Computed values

When Ni3Pd4 (space group C2/m) is calculated with r2SCAN, the theoretical density is 10.73 g/cm^3, the formation energy ΔE_cp relative to the most competing phases is 50 meV/atom, the cohesive energy E_c is 4.30 eV per atom and the DOS at the Fermi level is 1.01 per eV per atom. We ran ensemble Monte Carlo (on r²SCAN's valleys corrected by HSE06) on O1 P1 Y1 Zn1 (space group P4/nmm) (bands: hse06, direction: fastest, kelvin: 600, field: 100, length: 50) and found that its MC-simulated electron mobility μ_n along the applied field at T = 600 K is 42 cm²/(V s). When N10 Sc9 Zn1 (space group R3m) is calculated with r2SCAN, the volume is 11 Å^3/atom. When Ga2 Pd1 Te4 (space group I4/m) is calculated with r²SCANh, the calculated min. direct gap is 1.87 eV, the theoretical density is 5.99 g/cm^3 and the formation energy ΔE_cp relative to the most competing phases is 9 meV/atom. We ran AMSET without the carriers' screening of phonons (r²SCAN's bands fitted to HSE06's, with spin-orbit coupling) on ordered AuIn0.5Ga0.5Te2 (space group Pccm) and found that its POP share of the total hole scattering rate at 600 K (pure crystal) is 83 %, its thermoelectric power factor (PF) anisotropy ratio, best/worst axis, with hole doping optimized for the best axis (AMSET, T = 600 K) is 3.5, its peak thermoelectric power factor (PF) for holes along the most favorable axis calculated with AMSET at 600 K is 35.3 μW/(cm K²), its AMSET-predicted p-type electrical conductivity at a carrier density of 10¹⁹ cm⁻³ and T = 600 K is 13 S/cm and its μ_h (p = 10¹⁹ cm⁻³, 600 K, AMSET) is 8 cm²/(V s). When B2 C2 Y1 (space group P4/mbm) is calculated with r2SCAN, the modulus of elasticity in shear is 131 GPa and the tensile modulus is 318 GPa. As measured, it has a shear modulus of 87 GPa (polycrystal) and a Young's modulus of 207 GPa (polycrystal). When Bi1 Rb1 Sb1 (space group C2/m) is calculated with r2SCAN, the bulk modulus K is 7 GPa. When the (310) surface of BeAl2O4 (space group Fd-3m) is calculated with r2SCAN (remark: may be polar), the γ_surf is 2.1 J/m^2.